Task: estimate the r2SCAN+SOC result for monoclinic GaAl2Zn6V3 in C2/m (-0.75% biaxial strain in the (001) plane).
Answer: atomic volume 13.6 A^3/atom

Task: estimate the HISS result for orthorhombic Al2In2NP3 in Pmm2 (-3% uniaxial strain along [010]).
Answer: atomic volume 19.3 A^3/atom

Q: What does r2SCAN+D4 give for trigonal TlSiS3 in P-31m (+1% biaxial strain in the (0001) plane)?
A: The atomic volume is 23.2 A^3/atom.

Q: What does PBEsol give for orthorhombic WHfSi in Pnma?
A: The atomic volume is 16.2 A^3/atom.

Q: What does MS-PBEl give for monoclinic CuY2LaO6 in Pm?
A: The atomic volume is 13.7 A^3/atom.

Q: What does r2SCAN+D3(BJ)-ATM give for orthorhombic YGe3 in Cmcm (+2% uniaxial strain along [010])?
A: The atomic volume is 20.6 A^3/atom.

Task: estimate the PET-OMAD-S (machine-learned potential) result for tetragonal Zr2Si2TeSe in P4mm (-2% biaxial strain in the (110) plane).
Answer: atomic volume 18.9 A^3/atom

Q: What does PET-OMat-S (machine-learned potential) give for trigonal AlIn3N3P in P3m1?
A: The atomic volume is 17.1 A^3/atom.

Task: estimate the PBEsol result for tetragonal Fe3N2 in I4/mmm (+1.5% uniaxial strain along [100]) (remark: not the ground state).
Answer: atomic volume 8.8 A^3/atom

Q: What does LDA give for B2 CsH?
A: The atomic volume is 24.0 A^3/atom.
Experimentally, CsH (Fm-3m) has a volume of 32.40 Å³/atom (diffraction).

Q: What does rev-vdW-DF2 give for TiSiC2 in R3m (-1% biaxial strain in the (0001) plane)?
A: The atomic volume is 11.6 A^3/atom.

Task: estimate the rev-vdW-DF2 result for orthorhombic NbAgCs2Se4 in Fddd.
Answer: atomic volume 35.6 A^3/atom
Experimentally, it has a volume of 34.89 Å³/atom (diffraction).